Simulation summary

MACE-MPA-0 (machine-learned potential) run on cubic perovskite CaCsBr3 finished: V/N = 38.5 Å3/atom
GGA-PBEsol run on HfTi3O8 [Cmmm], -1.5% biaxial strain in the (010) plane finished: reciprocal of the direction-averaged inverse hole effective mass = 2.608 m0, mean in-plane stress σ_∥ (positive = tensile) = -10.14 GPa
MACE-MPA-0 (machine-learned potential) run on TiZrSrBaO6 [Pmmm] finished: heat of formation = -3.29 eV per atom
HSE06 hybrid DFT run on SnSSe, two-dimensional structure finished: theoretical direct gap E_g,dir = 2.191 eV
GFN1-xTB (tight binding) run on 21R-SiC [R3m], -1% biaxial strain in the (0001) plane finished: V/N = 11.1 Å3/atom [measured: unstrained SiC (P3m1): volume = 10.33 Å³/atom (diffraction)]
GGA-PBEsol run on GaIn2ScO6 [R3], +3% biaxial strain in the (0001) plane, other dimensions held finished: strain energy per atom = 28.08 meV atom⁻¹, mean in-plane stress σ_∥ (positive = tensile) = 11.90 GPa
DFT-LDA run on GaB5N4P2 [Cm], at 0.5 GPa finished: V/N = 12.0 Å3/atom
GGA-PBE run on AlScBN3 [P3m1] (remark: doubtful: it includes the strain energy of another functional's geometry) finished: heat of formation = -1.11 eV per atom
rev-vdW-DF2 run on Mo2SeTe3 [P-6m2] finished: theoretical E_gap = 0.33 eV
rSCAN run on MoW2TaSe8 [P-6m2] finished: theoretical E_gap = 0.00 eV
r2SCAN+rVV10 run on Ti5Te4 [I4/m] finished: theoretical E_gap = 0.00 eV
GGA-PBE run on Ti2SiGe [Pmmm], -1.2% biaxial strain in the (100) plane finished: softest optical mode frequency at q = 0 (negative if unstable) = 96.31 cm^-1
r2SCAN meta-GGA run on VZr3C2N2 [R3m] finished: mean density of states in a window of roughly ±0.2 eV centred on E_F = 0.344 states/eV per atom
r2SCAN meta-GGA run on ZnMgAsCl [P3m1], at 1.5 GPa finished: lattice parameter along the a axis = 4.627 Å, c = 4.925 Å, crystal density = 3.638 g/cm³, mean nearest-neighbor separation = 2.462 Å, distance from zinc to the closest atom in its first coordination shell = 2.462 Å, longest Zn bond length in the first coordination shell = 2.462 Å
r2SCAN meta-GGA run on Ru2ZrBa3O9 [P-3m1] finished: V/N = 13.5 Å3/atom [measured: Ru2ZrBa3O9 (P63/mmc): volume = 13.76 Å³/atom (diffraction)]
GGA-PBE run on CoFe3Nd2Si4 [P-4m2] finished: lattice parameter along the a axis = 3.997 Å, c = 9.806 Å